Computed values

In the lab, Zr2Ni (I4/mcm) shows a = 6.509, c = 5.259 Å (303 K, powder XRD). r2SCAN+D4 gives CuAl2-type Zr2Ni a lattice constant a of 6.463 Å and a lattice constant c of 5.230 Å.
hybrid DFT (HSE06) gives NbFeSb (niobium iron antimonide) [F-43m] a net moment of 0.0 μB/atom.